Task: estimate the SCAN result for GaAl3As4 (R3m, no. 160).
Answer: computed direct gap E_g,dir 1.340 eV
Experiment gives Ga0.25Al0.75As (alloy, F-43m) a smallest direct gap of 2.42 eV (300 K, Schottky barrier photoresponse).

Q: What does PBE give for ZrO2 (Pca21, no. 29)?
A: The directionally averaged hole effective mass (harmonic mean) is 1.923 m_e.

Task: estimate the PBEsol result for NbReSi (P-62m, no. 189).
Answer: near-Fermi-level density of states (DOS, window half-width ≈ 0.2 eV) 0.693 states/eV per atom

Q: What does PET-OMat-S (machine-learned potential) give for rutile NiF2 (P42/mnm) (+1.6% biaxial strain in the (001) plane)?
A: The strain energy E_s is 3.063 meV/atom and the half-trace of the in-plane stress tensor (compression negative) is 2.609 GPa.

Task: estimate the PBE result for ZnSiSb2 (R3m, no. 160).
Answer: mean atomic volume 28 Å³/atom

Task: estimate the LDA result for H2CoO2 (P-3m1, no. 164) (+1.6% (0001) biaxial strain).
Answer: spin polarization ratio near the Fermi energy -100 % and largest atomic spin magnetic moment 2.528 μ_B

Task: estimate the LDA result for rutile MnF2 (P42/mnm, no. 136) (remark: doubtful).
Answer: directionally averaged hole effective mass (harmonic mean) 6.239 m_e

Task: estimate the PBE result for Pd2Ni5 (Immm, no. 71).
Answer: near-Fermi-level density of states (DOS, window half-width ≈ 0.2 eV) 1.632 states/eV per atom, spin polarization ratio near the Fermi energy -80.36 % and largest atomic spin magnetic moment 0.794 μ_B

Q: What does SevenNet-0 (machine-learned potential) give for Ti2InN MAX phase (uniaxial strain ε = -1.5% along [11-20])?
A: The mean atomic volume is 14 Å³/atom.

Q: What does r2SCAN give for HfZrGe2O8 (Pm, no. 6)?
A: The directionally averaged hole effective mass (harmonic mean) is 2.356 m_e.

Q: What does PBEsol give for ScV2N2Br (P-6m2) (+3% uniaxial strain along [1-100])?
A: The mean strain normal to the load axis is -0.488 %.

Q: What does PBE+U give for NaLi2Mn6O12 (P-3, no. 147)?
A: The lattice constant a is 9.186 Å and the unit-cell parameter c is 2.901 Å.

Q: What does LDA give for In2GaP2As (P3m1, no. 156) (lattice parameters set to In2GaP2Sb values)?
A: The Hill shear modulus is 34.79 GPa, the E_Hill is 84.64 GPa, the C11 is 100.7 GPa, the C12 is 26.71 GPa, the C13 is 20.64 GPa and the C33 is 110.7 GPa.

Q: What does SevenNet-0 (machine-learned potential) give for BaZrO3 (I4/mcm, no. 140) (uniaxial strain ε = -0.5% along [001])?
A: The mean atomic volume is 15 Å³/atom.
Experiment gives unstrained BaZrO3 (Pm-3m) a volume of 14.73 Å³/atom (diffraction).

Q: What does PBE give for byströmite (MgSb2O6) (+3% (001) biaxial strain)?
A: The lowest q = 0 optical phonon frequency ν_opt (minus sign if imaginary) is 102.3 1/cm.

Task: estimate the PBE result for 2H-SiGe.
Answer: theoretical density 3.788 g/cc, nearest-neighbor distance averaged over all atoms 2.425 Å, lattice constant a 3.953 Å, unit-cell parameter c 6.524 Å and minimum nearest-neighbour distance for Si 2.425 Å